* Nb-Mo compound NbMo7 (C2/m): DFT-PBEsol density of states within about 0.2 eV of the Fermi level 0.566 states/eV per atom
* spinel mercury chromium sulfide, +1% axial strain in the [001] direction: DFT-PBEsol volume 18.8 Å³ per atom
* Li3Mn3SbO8 (C2/m): DFT-PBEsol net moment 0.20 μB per atom
* HfZr2GeO8 (P-4m2), pressurized to 10 GPa: PET-OMat-S (machine-learned potential) volume 10.6 Å³ per atom
* chromium germanide (Cr3Ge) (Pm-3n): DFT-PBE volume 12.0 Å³ per atom
* lanthanum iron aluminum oxide (La3FeAl2O9) (P4/mmm), pressurized to 4 GPa: DFT-r2SCAN (remark: doubtful: the k-mesh, or the interpolation on it, may be too coarse) largest spin moment on one atom 2.331 μB
* antiperovskite Ca3NSb, cell parameters taken from Ca3NBi: DFT-PBEsol elastic constant C44 50.17 GPa, Poisson's ratio (Hill average) 0.157, longitudinal speed of sound in a polycrystal 5.748 km/s, transverse speed of sound in a polycrystal 3.666 km/s, elastic Debye temperature 423.0 K
* Ti-Ta-Al compound TiTaAl6 (P4/mmm): EAM (force field) volume 16.8 Å³ per atom
* nickel arsenide (NiAs) (Fm-3m): DFT-PBEsol (remark: doubtful) mean Fermi velocity 7.844 10⁵ m/s
* MgZnSSe (P3m1), cell parameters taken from CdZnSSe: DFT (LDA) mean electron mass 0.15 electron masses
* iron gallium boride (Fe3GaB) (Pm-3m), cell parameters taken from Fe3GaN: DFT-r2SCAN calculated band gap 0.00 eV
* lithium titanium molybdenum oxide (Li2TiMoO6) (R3): CHGNet 0.3.0 (machine-learned potential) shear modulus (Hill average) 23.99 GPa, Young's modulus (Hill average) 64.36 GPa, elastic constant C11 147.5 GPa, elastic constant C12 74.99 GPa, elastic constant C13 28.15 GPa, elastic constant C33 89.59 GPa
* WHfS4 (I-4): r2SCAN+rVV10 density of states within about 0.2 eV of the Fermi level 0.929 states/eV per atom
* NaCl-type lanthanum phosphide, biaxial ε_∥ = +1.2%, (001) plane: DFT-PBEsol (remark: without LO-TO splitting) top optical phonon 185 cm⁻¹
* HfTi3Se6S2, sheet, on the lattice of HfSn3Se6S2: DFT-r2SCAN ionization potential 6.06 eV
* Hf2TiS3Se3 (Cm), biaxial ε_∥ = +1.5%, (001) plane: r2SCAN+D3(BJ) volume 23.2 Å³ per atom
* high quartz (silicon dioxide): PET-OMAD-S+D3(BJ) (machine-learned potential) volume 13.7 Å³ per atom [observed: volume = 13.23 Å³/atom (diffraction)]
* sulvanite-type copper vanadium selenide: PBE0 calculated band gap 2.51 eV
* Ge3S2Se (I4/mmm): PET-MAD-S 1.6 (machine-learned potential) lowest optical phonon at the zone centre (negative if imaginary) -140.2 cm⁻¹
* Ge2ZrNbO6 (Pmm2): DFT-PBEsol density 5.259 g/cm³, mean distance to the nearest neighbour 1.987 Å, lattice constant a 3.966 Å, lattice constant b 7.975 Å, lattice constant c 4.247 Å, mean distance from the Nb site to its 5 nearest neighbours 1.981 Å
* wurtzite boron arsenide (P6_3mc): DFT-PBEsol calculated band gap 1.05 eV [observed: BAs (cubic (zinc blende), F-43m): band gap = 1.82 eV (single crystal, 300 K, UV-visible absorption)]
* Cd2SSe (P-4m2), under uniaxial strain of +2% in the [100] direction, other dimensions fixed: HSE06@PBE calculated band gap 1.42 eV
* Al2PAs (R3m): DFT-PBE mean electron mass 0.33 electron masses
* In3AlN2Sb2 (Cmm2), at 2 GPa: DFT-PBE calculated band gap 0.00 eV
* Ir-Sn compound Ir5Sn7 (I4mm), +1.5% axial strain in the [001] direction: DFT-PBE energy relative to the unstrained cell 2.262 meV/atom, uniaxial stress, positive in tension 2.534 GPa
* barium calcium ruthenium oxide (BaCaRuO4) (I4mm), biaxial ε_∥ = -1%, (001) plane: AM05 density of states within about 0.2 eV of the Fermi level 0.476 states/eV per atom
* hafnium orthosilicate (HfSiO4) (F-43m): HSE06@PBE calculated smallest direct gap 6.377 eV
* ScAgSTe (Pmm2): DFT (LDA) (remark: doubtful: the gap is so narrow that the bands may be crossed or inverted) calculated smallest direct gap 0.198 eV
* lithium hexafluoroarsenate (LiAsF6) (R-3): PET-MAD-S 1.6 (machine-learned potential) volume 13.3 Å³ per atom
* CsCl-type cobalt aluminide, biaxial ε_∥ = -0.5%, (110) plane: PET-MAD-S 1.6 (machine-learned potential) energy relative to the unstrained cell 0.748 meV/atom, mean in-plane stress, positive in tension -2.117 GPa
* In3GaSe3S, two-dimensional crystal, isotropic in-plane strain of +0.75%: DFT-r2SCAN (remark: doubtful) electron affinity 4.46 eV
* indium aluminum antimonide (InAlSb2) (P3m1), biaxial ε_∥ = +1.2%, (0001) plane: DFT-PBE lowest optical phonon at the zone centre (negative if imaginary) 37.05 cm⁻¹